First-principles data

Compound; Space group; Case; Theory; Remark; Result; expt.
V8NiPd; Cmmm; -; PET-OMat-S (machine-learned potential); -; formation energy -0.1 eV per atom; -
SnHf2GeO8; Cmmm, No. 65; -; DFT (PBEsol); without LO-TO splitting; highest zone-center phonon frequency 781 cm⁻¹; -
AlGaCu2Ca; I-4m2, No. 119; -; PBEsol+D3(BJ); -; density of states within about 0.2 eV of the Fermi level 0.459 states/eV per atom; -
Na2KAsO4; I-42m, No. 121; -; DFT-LDA; -; volume 14 Å³ per atom; -
HfRb2FBr5; I4mm, No. 107; -; r2SCAN meta-GGA; -; "lowest optical phonon at the zone centre (negative if imaginary) -27.25 cm⁻¹; mean electronic relative permittivity 2.877; long-wavelength refractive index (mean over directions) 1.696; birefringence (extraordinary less ordinary index) -0.075"; -
WC-type NbN; -; under 7.5 GPa pressure; PET-OMAD-S (machine-learned potential); -; bulk modulus 330 GPa; NbN (hexagonal epsilon-NbN, P63/mmc) at ambient pressure: bulk modulus = 373.3 GPa (ceramic, 300 K, ultrasonic interferometry)
Cu2VTeS3; Cm; -; SCAN+rVV10; -; formation energy -0.5 eV per atom; -
SnCuTa6; Pm-3, No. 200; -; DFT (PBEsol); -; bulk modulus 195 GPa; -